Computed values

Task: estimate the r²SCAN+rVV10 result for Mn3NiN (P21/m).
Answer: volume 11.5 Å³ per atom
In experiments on Mn3NiN (Pm-3m), the volume is 11.74 Å³/atom (diffraction).

Task: estimate the r2SCAN meta-GGA result for Pb2CdWO6 (Pc, #7).
Answer: magnetic moment 0.00 μB per atom